Simulation summary

Co3 Ru3 Ta2 (Pmmm) by PET-OMat-S (machine-learned potential) → average volume per atom 13 Å3/atom
Heusler VFe2Al by DFT-PBEsol → average volume per atom 11 Å3/atom
Ag1 Al1 Br2 Cl2 (Cm) by PET-OMAD-S+D3(BJ) (machine-learned potential) → average volume per atom 23 Å3/atom
Cu1 Ga5 Se8 (P-42m) by DFT-PBEsol → average volume per atom 23 Å3/atom
B2 CoFe by PW91 → average volume per atom 12 Å3/atom; vs lab value: volume 11.66 Å³/atom (diffraction)
Be2YN2Cl (P-6m2) by MS2 → average volume per atom 12 Å3/atom
Br3 Cs1 Hg1 (Pm-3m) by DFT-r2SCAN → average volume per atom 35 Å3/atom; vs lab value: volume 38.42 Å³/atom (diffraction)
B8NAs4Sb3 (P3m1) by PET-OMat-S (machine-learned potential) → average volume per atom 15 Å3/atom